Calculations on γ-Ca2SiO4 (space group Pnma) with PBEsol yield a volume per atom of 13.6 Å3/atom. In the lab, it shows a volume of 14.02 Å³/atom (diffraction). Calculations on Fe<sub>6</sub>PtNi (space group P4/mmm, no. 123) (-1.5% biaxial strain in the (110) plane) with PBEsol yield a volume per atom of 11.7 Å3/atom. With PBE, we obtain for tungsten mononitride (space group C2/m, no. 12) a volume per atom of 11.2 Å3/atom. In the lab, WN (P-6m2) shows a volume of 10.23 Å³/atom (diffraction). Calculations on W<sub>2</sub>O<sub>3</sub>S<sub>3</sub> (space group Cmm2, no. 35) (at 1 GPa) with rev-vdW-DF2 yield a volume per atom of 21.0 Å3/atom.